MnCuP [P4/nmm, No. 129] / r2SCAN linear response / Weiss temperature from linear-response exchange parameters -3295 K
Mn5FeP3 [Ama2, No. 40], no spin / GGA-PBE / density ρ 7.11 g/cm^3 / cohesive energy 4.27 eV atom⁻¹ / electronic density of states at the Fermi level N(EF) 0.95 per eV per atom
MnTe [Cm, No. 8] / r²SCAN / E_f -0.5 eV atom⁻¹; vs experiment: MnTe (P63/mmc): formation enthalpy = -0.5633 eV/atom (powder, 298 K, EMF with liquid electrolyte)
Ca2(CN2)Te [P2/m, No. 10] / DD-RSH-CAM with spin-orbit coupling / calculated DD-RSH-CAM minimum direct gap minus fundamental gap 0.00 eV
Ba2FeReO6 [P63mc, No. 186] / r²SCAN / density ρ 7.43 g/cm^3 / cohesive energy 5.72 eV atom⁻¹ / electronic density of states at the Fermi level N(EF) 0.278 per eV per atom
Sr2CrRuO6 [R-3, No. 148] / GGA-PBE / mean atomic volume 12 Å³/atom
VRhPt [Cmmm, No. 65] / r²SCAN / density ρ 13.72 g/cm^3 / cohesive energy 5.80 eV atom⁻¹ / electronic density of states at the Fermi level N(EF) 0.60 per eV per atom
Sc2Co3In [P63/mmc] / r²SCAN / E_f -0.3 eV atom⁻¹
Pb3(PO4)2 [C2/m, No. 12] / a Pourbaix diagram (r2SCAN+rVV10, with tabulated energies of ions and oxides) / max. atomic fraction in aqueous or gaseous species (O and H not counted, pH = 5 to 9, E = 0.6 to 1 V) 20 % / volume of O-bearing solid decomposition products relative to the original material where it is least stable (pH 5 to 9, 0.6 to 1 V) 0.9 / largest thermodynamic driving force for aqueous decomposition ΔG_pbx from 0.6 to 1 V at pH 5 to 9 0.03 eV atom⁻¹ / log₁₀ S_max (solubility S in mol kg⁻¹, pH 5 to 9, E = 0.6 to 1 V) -3.4
CaMnO3 [I4/mcm] / r2SCAN+U / magnetic moment per atom 0.0 Bohr magnetons per atom
Ge2Te [P-3m1, No. 164] / r2SCAN+D4 / mean atomic volume 26 Å³/atom
gamma-LiFeO2, element: Li / r2SCAN+U / mean binding energy of lithium in the compound 4.20 eV atom⁻¹ / average voltage for complete lithium deintercalation 4.20 V / Li-induced volumetric strain with respect to the empty framework 7.9 % / energy above the convex hull of competing phases for the host emptied of all lithium 222 meV atom⁻¹
Ba4NAt4Cl [I222, No. 23] / HSE / calculated energy gap 2.5 eV
UAsS [P4/nmm, No. 129] / PBEsol, harmonic / lowest Γ-point optical phonon frequency (PBEsol, negative if imaginary) 74 cm⁻¹ / GGA-PBEsol frequency of the top Gamma-point phonon excluding the LO shift 295 cm⁻¹ / lowest phonon frequency at cell-doubling q-points (PBEsol, negative if imaginary) 49 cm⁻¹ / GGA-PBEsol frequency of the leading phonon instability (negative, 0 if absent) 0 cm⁻¹ / maximum phonon frequency (PBEsol) 303 cm⁻¹ / PBEsol mean phonon frequency ⟨ω⟩ 179 cm⁻¹
K2NaP [P63/mmc] / G0W0 from r2SCAN / minimum direct G0W0 band gap (r2SCAN starting point) 1.32 eV / energy of the minimum direct gap above Eg in r²SCAN-based G₀W₀ 0.00 eV
La2NiO4 [Cmce, No. 64] / r²SCAN / maximum local moment m_max 1.52 μ_B / magnetization 0.00 T / E(lowest non-FM order) − E(FM) -186 meV per magnetic atom; vs experiment: ordered moment = 1.7 μB (for Ni, roughly, by neutron diffraction)
As2S3 [R3c, No. 161] / vdW-DF-cx / density ρ 3.33 g/cm^3 / energy above the convex hull of competing phases 32 meV atom⁻¹; vs experiment: As2S3 (monoclinic, P21/c): density = 3.46 g/cm³ (298 K)
Sr4FeOS4 [Cmc21] / r²SCAN / magnetic moment per atom 0.0 Bohr magnetons per atom
LiReO3 [R3c, No. 161] / GGA-PBE / density ρ 7.80 g/cm^3 / energy above the convex hull of competing phases 100 meV atom⁻¹ / cohesive energy 5.48 eV atom⁻¹ / electronic density of states at the Fermi level N(EF) 0.50 per eV per atom
Cs3Sb2I6Cl3 [P-3m1] / HSEsol / mean atomic volume 40 Å³/atom
Cr2MoN4 [Fd-3m, No. 227] / r²SCAN / calculated energy gap 0.4 eV
Tl3InCl6 [Fm-3m, No. 225] / r2SCAN+rVV10 / density ρ 4.91 g/cm^3 / energy above the convex hull of competing phases 112 meV atom⁻¹ / cohesive energy 3.00 eV atom⁻¹
Li2YBS4 [I-42m, No. 121] / r²SCAN / density ρ 3.00 g/cm^3 / energy above the convex hull of competing phases 71 meV atom⁻¹ / cohesive energy 4.61 eV atom⁻¹
CoNi8In7 [Cm, No. 8], double counting: fixed, kelvin: 600 / PBEsol+DMFT at 600 K with a fixed double counting / magnetic-ion PDOS normalized to the total DOS at the poorer DMFT gap edge (0 when the gap is absent or determined by a wide band) 0.0 %
Ba3Cr2O8 [R-3m, No. 166] / r²SCAN / energy liberated on incorporation of CO2 1.93 eV per molecule / first-step CO2 uptake by mass 11.4 %
Na2LuSbTe4 [P2/m, No. 10] / r2SCAN+D3 / magnetic moment per atom 0.0 Bohr magnetons per atom
Sr2TiReO6 [Fm-3m] / r²SCAN / E_f -2.9 eV atom⁻¹
BeAl2SeS3 [Imm2, No. 44] / GGA-PBE / mean atomic volume 17 Å³/atom
Ag2BeSiS4 [I-4, No. 82] / r2SCANh / mean atomic volume 19 Å³/atom
Ti4Mo2IrCu [P4/mmm, No. 123] / r²SCAN / incompressibility 190 GPa
LiO2 [I4/mmm] / r2SCAN+rVV10 / density ρ 2.21 g/cm^3 / cohesive energy 3.36 eV atom⁻¹ / electronic density of states at the Fermi level N(EF) 0.216 per eV per atom
Li4Cu2Te3 [I4/mmm, No. 139] / GGA-PBE / calculated smallest direct band-gap energy Eg,dir 1.35 eV